1. monoclinic TiTaO4 (space group C2/m): PBEsol density of states within about 0.4 eV of the Fermi level 0.386 states/eV per atom, spin polarisation near the Fermi level -2.52 %, largest spin moment on one atom 0.343 μB
2. orthorhombic Ni3Ag (space group Pmm2): EAM (force field) volume 12.9 Å³/atom
3. PtFe4Ni3 (space group C2), +3% uniaxial strain along [100]: HSE06 theoretical band gap 0.00 eV
4. rhombohedral CB4Cl6O (space group R3m), shear strain of +1.5% between the [0001] and [11-20] directions: r2SCAN+D3(BJ) theoretical smallest direct gap 4.557 eV
5. UNi4In (space group F-43m): PBEsol density of states within about 0.2 eV of the Fermi level 1.450 states/eV per atom, largest spin moment on one atom 0.026 μB, spin polarisation near the Fermi level 25.19 %
6. InBAsSb (space group P4/mmm): PET-MAD-S 1.6 (machine-learned potential) lowest optical phonon at the zone centre (negative if imaginary) -366.1 cm⁻¹
7. rhombohedral LaHgSbS (space group R-3m), (0001) biaxial strain, ε = -3.6%: PBEsol volume 26.7 Å³/atom
8. NiTa3Nb2Ru6 (space group P4mm): PBEsol bulk modulus 253 GPa
9. tetragonal Rb2CaMgAs2 (space group P-4m2): PBEsol (remark: doubtful) hole mass (harmonic mean over directions) 1.732 m_e
10. rhombohedral CsCdAs3O6 (space group R3): PBEsol shear modulus (Hill average) 11.58 GPa, Young's modulus (Hill average) 30.19 GPa, elastic constant C11 32.93 GPa, elastic constant C12 17.64 GPa, elastic constant C13 16.42 GPa
11. MgZn5O6 (space group C222), +1.6% biaxial strain in the (010) plane, other dimensions held: vdW-DF-cx mean electron mass 0.19 m_e
12. tetragonal ordered Cd0.25Zn0.75Te (space group I-42m): HSE06 theoretical smallest direct gap 1.928 eV
13. orthorhombic MoO3: vdW-DF3-opt1 theoretical band gap 1.74 eV; vs measured: band gap 3.0 eV (orthorhombic layered)
14. orthorhombic ordered Hf0.25Zr0.75O2 (space group C222): r2SCAN theoretical smallest direct gap 4.590 eV
15. infinite-layer SrCuO2, 2 GPa: r2SCAN volume 12.9 Å³/atom
16. orthorhombic TaRh2 (space group Cmcm): PBEsol volume 14.8 Å³/atom
17. tetragonal MnFe6Co (space group P4/mmm), -1.5% uniaxial deformation along [001]: MEAM (force field) volume 11.7 Å³/atom
18. tetragonal LaY4 (space group I4/m): HSE06 (remark: without LO-TO splitting) top optical phonon 126 cm-1
19. Mn2Ni3Ge (space group P63/mmc): PBEsol+DMFT largest lasting moment of a d shell in the paramagnet 3.701 μB, largest instantaneous moment of a d shell 3.828 μB
20. Tl4SSe (space group C2/m), -1.6% biaxial strain in the (010) plane: r2SCAN+rVV10 density of states within about 0.2 eV of the Fermi level 0.067 states/eV per atom
21. trigonal ordered CdS0.5Se0.5 (space group P3m1): LDA hole mass (harmonic mean over directions) 0.207 m_e
22. monoclinic SnWO5 (space group C2), +2% uniaxial deformation along [010]: MS2 hole mass (harmonic mean over directions) 3.064 m_e
23. orthorhombic Ca2Zn4AlSn3 (space group C222): SG4 (remark: doubtful) density of states within about 0.2 eV of the Fermi level 0.235 states/eV per atom
24. hexagonal YNiIn (space group P-62m), (10-10) biaxial strain, ε_∥ = +3%, ε_⊥ = 0: PBEsol (remark: doubtful) energy relative to the unstrained cell 20.88 meV/atom
25. tetragonal Rb2NbBr4I2 (space group I4/mmm): PBEsol density of states within about 0.2 eV of the Fermi level 0.968 states/eV per atom
26. monoclinic Ca3CoC4 (space group C2/m): HSE06 energy of formation -0.01 eV/atom
27. Sb4N6O (space group Pnnm): r2SCAN volume 21.4 Å³/atom
28. hexagonal Gd2O3 (space group P-3m1), +5.4% shear strain between [11-20] and [1-100]: PBEsol theoretical band gap 2.99 eV; vs measured: unstrained Gd2O3 (Ia-3): band gap 5.3 eV (approximate)
29. tetragonal Ir8CuAg (space group P4/m): PBEsol volume 14.0 Å³/atom
30. inverse Heusler Fe2CoSi (space group F-43m): RPA@PBEsol (remark: doubtful: it includes the strain energy of another functional's geometry) energy of formation -0.30 eV/atom
31. trigonal ordered AlP0.5Sb0.5 (space group P3m1): PET-MAD-S 1.6 (machine-learned potential) volume 24.8 Å³/atom
32. rhombohedral In2Ga2BAs5 (space group R3m), (0001) biaxial strain, ε = -4.5%: r2SCAN strain normal to the (0001) plane 2.196 %